{"formula": "AgSn₂", "sg": "No. 225", "case": "+1.6% (111) biaxial strain", "xc": "PBEsol+D3(BJ)", "remark": "doubtful", "ΔE vs. the undeformed cell [meV per atom]": -0.059}
{"formula": "RbNa₂F₃", "sg": "No. 71", "xc": "SCAN+rVV10", "average volume per atom [Å³ per atom]": 15}
{"formula": "Zr₂ReRh", "sg": "No. 123", "xc": "LDA", "average DOS within approximately ±0.2 eV of the Fermi level [states/eV per atom]": 0.303}
{"formula": "NbGa", "sg": "No. 65", "xc": "PBEsol", "bulk elastic modulus [GPa]": 158}
{"formula": "NbMo₄Pt₂Cu", "sg": "No. 115", "xc": "PBEsol", "average DOS within approximately ±0.2 eV of the Fermi level [states/eV per atom]": 0.753, "isotropic shear modulus μ (Hill approximation) [GPa]": 78.63, "isotropic Young's modulus in the Voigt–Reuss–Hill (VRH) scheme [GPa]": 214.5, "stiffness matrix element C11 [GPa]": 469.1, "stiffness matrix element C12 [GPa]": 184.1, "stiffness matrix element C13 [GPa]": 147.6}
{"formula": "Mg2HgZnSe4", "sg": "I-42m", "xc": "LDA", "Debye temperature from elastic constants [K]": 194.5}
{"formula": "BeMgSnSiP₄", "sg": "No. 82", "xc": "PBEsol", "E_f [eV/atom]": -0.3}
{"formula": "Li2SrPbBi2", "sg": "P-3m1", "xc": "HSE06+BSE", "median optical transition energy [eV]": 1.536}
{"formula": "Y2SbTe", "sg": "R3m", "xc": "vdW-DF-cx", "average volume per atom [Å³ per atom]": 29}
{"formula": "anti-CdI2-type Ti₂O", "sg": "No. 164", "case": "+2% uniaxial deformation along [11̄00]", "measured": "unstrained Ti2O (anti-CdI2 type, P-3m1): a = 2.96 Å (298 K); unstrained Ti2O (hexagonal, P-3m1): density 5 g/cm³ (X-ray density)", "xc": "r²SCAN", "a-axis length [Å]": 2.994, "c [Å]": 4.787, "ρ [g cm⁻³]": 5.055, "average nearest-neighbor distance [Å]": 2.134, "minimum first-shell distance around Ti [Å]": 2.134, "longest Ti bond length in the first coordination shell [Å]": 2.162}
{"formula": "Pb2CdS2Se", "sg": "Cm", "case": "+1% biaxial strain in the (001) plane", "xc": "PBEsol", "lowest zone-centre optic mode frequency (negative when imaginary) [1/cm]": 34.99}
{"formula": "PdB", "sg": "Cmcm", "xc": "HISS", "remark": "without LO-TO splitting", "maximum zone-center phonon frequency (no LO-TO splitting) [1/cm]": 936}
{"formula": "YTiBr6", "sg": "R3", "xc": "BEEF-vdW", "average volume per atom [Å³ per atom]": 34}
{"formula": "Cs₂AuPbF₆", "sg": "No. 225", "xc": "PBEsol", "remark": "without LO-TO splitting", "maximum zone-center phonon frequency (no LO-TO splitting) [1/cm]": 339}
{"formula": "HfV₂Al₄", "sg": "No. 139", "case": "lattice fixed to that of HfV₂Ga₄", "xc": "PBEsol", "remark": "without LO-TO splitting", "maximum zone-center phonon frequency (no LO-TO splitting) [1/cm]": 454}
{"formula": "Na₂LiRhH₆", "sg": "No. 164", "case": "-1.6% (0001) biaxial strain", "xc": "RS-DDH", "calculated electronic band gap [eV]": 5.2}
{"formula": "gamma-TiAl", "sg": "No. 123", "xc": "HSE06", "average DOS within approximately ±0.2 eV of the Fermi level [states/eV per atom]": 0.487, "average vF [10⁵ m/s]": 6.445}
{"formula": "Mn₂FeZn", "sg": "No. 216", "xc": "MS-B86bl", "average DOS within approximately ±0.2 eV of the Fermi level [states/eV per atom]": 1.154, "average vF [10⁵ m/s]": 2.466, "spin polarization around the Fermi energy [%]": -65.62, "largest on-site spin moment [μB]": 3.573}
{"formula": "La₂NiGa₃", "sg": "No. 25", "xc": "BEEF-vdW", "E_f [eV/atom]": -0.6}
{"formula": "Mg4ZnSe5", "sg": "R3m", "xc": "mBEEF", "average volume per atom [Å³ per atom]": 26}
{"formula": "ordered AlP₀.₈As₀.₂", "sg": "No. 119", "xc": "PBEsol", "calculated electronic band gap [eV]": 1.4}
{"formula": "Ti₄ZnInN₂", "sg": "No. 187", "case": "-1% uniaxial deformation along [11̄00]", "xc": "PET-MAD-S 1.6 (machine-learned potential)", "lowest zone-centre optic mode frequency (negative when imaginary) [1/cm]": 78.19}
{"formula": "Cs₂CdH₄", "sg": "No. 139", "xc": "PBEsol", "conduction-band effective mass [mₑ]": 0.33}
{"formula": "B₂Al₂NP₃", "sg": "No. 5", "xc": "PBEsol", "Debye temperature from elastic constants [K]": 763.4}
{"formula": "SrTiN₂", "sg": "No. 166", "measured": "SrTiN2 (P4/nmm): band gap 1.63 eV (polycrystal, optical absorption edge)", "xc": "r²SCAN", "remark": "doubtful: the gap is so narrow that the bands may be crossed or inverted", "calculated electronic band gap [eV]": 0.1}
{"formula": "ZnSnF₆", "sg": "No. 148", "xc": "HSE06", "calculated electronic band gap [eV]": 6.4}
{"formula": "NaMoTl₂F₆", "sg": "No. 225", "case": "-1% (111) biaxial strain", "measured": "unstrained NaMoTl2F6 (Fm-3m): volume 16.17 Å³/atom (diffraction)", "xc": "PBEsol", "average volume per atom [Å³ per atom]": 16}
{"formula": "Sr₂SCl₂", "sg": "No. 166", "xc": "r2SCAN+D4", "calculated electronic band gap [eV]": 4.2}
{"formula": "MgAu₂F₈", "sg": "No. 12", "xc": "r2SCAN+D3(BJ)", "remark": "doubtful", "conduction-band effective mass [mₑ]": 1.22}
{"formula": "ZrTaGe₂Si₂", "sg": "No. 12", "xc": "PET-OMAD-S (machine-learned potential)", "bulk elastic modulus [GPa]": 128}
{"formula": "Ba2PtH4", "sg": "I4/mmm", "case": "on the lattice of Sr2PtH4", "xc": "PBEsol", "calculated minimum vertical band gap [eV]": 1.859}
{"formula": "Hf2NbCN2", "sg": "I4/mmm", "xc": "r²SCAN", "ab-plane electron-phonon resistivity at 300 K [μΩ-cm]": 17.34, "e-ph resistivity at 300 K (I ∥ c) [μΩ-cm]": 74.86, "electron-phonon mass enhancement parameter λ": 0.778, "electronic mean free path at T = 300 K [nm]": 4.092}